{"formula": "Al2Co3Si3O12 garnet", "xc": "revPBE+D3", "remark": "D3 may have made this false", "bulk modulus [GPa]": 172}
{"formula": "strontium bismuth oxide (SrBi2O6)", "sg": "P-31m, trigonal", "xc": "PBE0", "theoretical minimum vertical gap between the valence and conduction bands [eV]": 3.78}
{"formula": "spinel CdTm2S4", "xc": "vdW-DF-cx", "volume per atom [Å^3/atom]": 24.1}
{"formula": "Hg3AsS4Cl", "sg": "P63mc, hexagonal", "xc": "vdW-DF3-opt2", "ΔHf [eV atom⁻¹]": -0.28}
{"formula": "CuHgSe2O6", "sg": "P21/c, monoclinic", "xc": "optB86b-vdW", "volume per atom [Å^3/atom]": 14.7, "measured": "volume = 14.51 Å³/atom (293 K, diffraction)"}
{"formula": "VAg2I3O11", "sg": "Pbca, orthorhombic", "xc": "HSE06", "theoretical minimum vertical gap between the valence and conduction bands [eV]": 2.73}
{"formula": "cesium copper zirconium sulfide (CsCuZrS3)", "sg": "Cmcm, orthorhombic", "xc": "PBE", "ΔHf [eV atom⁻¹]": -1.30}
{"formula": "CoTiO3", "sg": "R-3", "xc": "r²SCAN", "remark": "the highest of several in any direction; with HSE06's ε∞", "LO(Γ) frequency [cm-1]": 777}
{"formula": "ytterbium iron oxide (YbFe2O4)", "sg": "R-3m, rhombohedral", "xc": "PBE+D3", "remark": "D3 may have made this false", "a-axis length [Å]": 3.422, "unit-cell edge length c [Å]": 25.365, "measured": "a = 3.45 Å"}
{"formula": "wurtzite-stannite MgCu2SiS4", "xc": "r²SCAN0", "a-axis length [Å]": 7.543, "cell parameter along the b axis [Å]": 6.442, "unit-cell edge length c [Å]": 6.175, "measured": "a = 7.563, b = 6.448, c = 6.179 Å (single crystal, single-crystal X-ray diffraction, on the paper's own axes)"}
{"formula": "cobalt iron silicide (Co2FeSi)", "sg": "Fm-3m, cubic", "xc": "AM05", "volume per atom [Å^3/atom]": 10.6}
{"formula": "Tm2ZnS4", "sg": "Pnma", "xc": "BEEF-vdW", "remark": "4f levels left out", "theoretical bandgap energy [eV]": 2.54, "measured": "band gap = 3.6 eV (olivine type)"}
{"formula": "Dy2Ba3P4S16", "sg": "Pbcn, orthorhombic", "xc": "optB86b-vdW", "ΔHf [eV atom⁻¹]": -1.26}
{"formula": "ZrSiS", "sg": "P4/nmm, tetragonal", "xc": "r²SCAN+rVV10", "volume per atom [Å^3/atom]": 17.0, "measured": "volume = 16.86 Å³/atom (diffraction)"}
{"formula": "columbite Nb2CoO6", "xc": "PBEsol", "a-axis length [Å]": 14.042, "cell parameter along the b axis [Å]": 5.675, "unit-cell edge length c [Å]": 4.985, "measured": "a = 14.134, b = 5.702, c = 5.038 Å (orthorhombic columbite, 2.5 K, Pbcn setting, diffraction, on the paper's own axes)"}
{"formula": "modified-fluorite RuO2", "xc": "vdW-DF2", "a-axis length [Å]": 4.985, "measured": "a = 4.859 Å (time-of-flight neutron powder diffraction)"}
{"formula": "YAlO3", "sg": "Pnma", "xc": "BLYP", "static dielectric constant κ": 19.4, "measured": "static permittivity = 15.7 (at microwave frequency)"}
{"formula": "neodymium telluride (Nd2Te3)", "sg": "Pnma, orthorhombic", "xc": "r²SCAN+rVV10", "ΔHf [eV atom⁻¹]": -1.74, "measured": "Nd2Te3 (phase not stated): formation enthalpy = -190 kcal/mol (298 K)"}
{"formula": "monoclinic ZrO2", "sg": "P21/c, monoclinic", "xc": "B3LYP", "elastic constant C33 [GPa]": 306, "elastic constant C44 [GPa]": 78.3, "elastic constant C66 [GPa]": 120}
{"formula": "C15 LaRu2", "sg": "Fd-3m", "xc": "PBE", "ΔHf [eV atom⁻¹]": -0.09}
{"formula": "CsNO3-II", "xc": "r²SCAN+rVV10", "atomisation energy per atom [eV atom⁻¹]": 3.96}
{"formula": "chalcopyrite SnCdP2", "sg": "I-42d, tetragonal", "xc": "revPBE+D3", "speed of sound for longitudinal waves [km s⁻¹]": 4.56, "vT [km s⁻¹]": 2.38, "Debye characteristic temperature [K]": 268, "measured": "Debye temperature = 264 K (chalcopyrite)"}
{"formula": "hexagonal FeGe", "xc": "B3LYP", "net spin moment [Bohr magnetons per atom]": 1.32, "measured": "FeGe (P213): net moment = 0.5 μB/atom (on a bulk sample)"}
{"formula": "CeRh3", "sg": "Pm-3m", "xc": "B3LYP", "a-axis length [Å]": 4.083, "measured": "a = 4.02 Å (Cu3Au type)"}
{"formula": "tetragonal WSrO4", "xc": "HSE06", "remark": "without LO-TO splitting", "highest optical phonon frequency at Γ [cm-1]": 955, "measured": "highest zone-centre phonon = 921 cm⁻¹ (room-temperature Raman scattering)"}
{"formula": "rhombohedral CsGeBr3", "xc": "rev-vdW-DF2", "ΔHf [eV atom⁻¹]": -1.16}
{"formula": "rock-salt BaSe", "xc": "BLYP", "G_iso [GPa]": 20.2, "E_iso [GPa]": 50.1, "isotropic Poisson ratio ν": 0.242, "elastic constant C11 [GPa]": 69.2, "elastic constant C12 [GPa]": 14.0, "elastic constant C13 [GPa]": 14.0}
{"formula": "BaYb2CuO5", "sg": "Pnma", "xc": "r²SCANh", "spin moment of ytterbium [Bohr magnetons]": 0.98, "spin moment of copper [Bohr magnetons]": 0.68}
{"formula": "alpha-WCl6", "xc": "HSE06+D3", "theoretical bandgap energy [eV]": 2.66}
{"formula": "vacancy-ordered double perovskite Rb2SnBr6", "sg": "Fm-3m", "xc": "PBE+D3", "a-axis length [Å]": 10.684, "measured": "a = 10.678 Å (powder X-ray diffraction)"}
{"formula": "TaGa3Ca3Si2O14", "sg": "P321, trigonal", "xc": "revPBE", "volume per atom [Å^3/atom]": 13.1, "measured": "volume = 12.34 Å³/atom (293 K, diffraction)"}
{"formula": "marcasite-type OsP2", "xc": "PBE", "a-axis length [Å]": 5.128, "measured": "a = 5.084, b = 5.874, c = 2.904 Å (single crystal, 120 K, single-crystal X-ray diffraction, on the paper's own axes)"}